Simulation summary

Task: estimate the GGA-PBEsol result for Li7Mn5O12 (P2/m) (-2% biaxial strain in the (100) plane).
Answer: volume 7.8 Å³ per atom

Task: estimate the HLE17 result for MgCaPH (R-3m, #166) (under biaxial strain of -1% in the (0001) plane).
Answer: mean electron effective mass 0.60 electron masses

Q: What does PET-OMAD-S (machine-learned potential) give for Sr2W2N5 (C2/m)?
A: The formation energy is -0.89 eV per atom.

Task: estimate the r2SCAN+rVV10 result for Ni2CaGeSi (P4/nmm, #129) (in the CaPt2GeSi lattice).
Answer: density of states within about 0.2 eV of the Fermi level 0.578 states/eV per atom

Q: What does WC give for Ge2PbS3 (P-3m1)?
A: The computed band gap is 0.00 eV.

Task: estimate the PET-MAD-S 1.6 (machine-learned potential) result for ordered Sr2InCu3Sn1.5Ge2.5 (Fmm2, #42).
Answer: volume 21.0 Å³ per atom

Task: estimate the MACE-MPA-0 (machine-learned potential) result for AuMgSrSi2 (I-4m2, #119).
Answer: bulk modulus 67 GPa

Task: estimate the PET-MAD-S 1.6 (machine-learned potential) result for AlGa2In4P7 (R3m, #160) (uniaxial strain ε = +0.5% along [1-100]).
Answer: volume 23.4 Å³ per atom

Q: What does GGA-PBEsol give for Mo4MgCa3O16 (C2, #5) (sheared by +4.5% between the [001] and [010] axes) (remark: doubtful)?
A: The mean electron effective mass is 7.19 electron masses.

Q: What does Hartree-Fock give for Ca3SiO (Imma, #74) (uniaxial strain ε = +1% along [010])?
A: The computed band gap is 5.30 eV.
Measurements on unstrained Ca3SiO (Imma) find a band gap of 0.87 eV (powder, diffuse reflectance).

Task: estimate the PBEsol+DMFT result for MnFeZrGe2 (I-4m2) (at 1.5 GPa).
Answer: largest lasting moment of a d shell in the paramagnet 2.564 μB and largest instantaneous moment of a d shell 2.944 μB

Task: estimate the HSE result for FeCaOTe (P2_1/m, #11) (under biaxial strain of +2% in the (001) plane).
Answer: net magnetic moment 0.00 μB per atom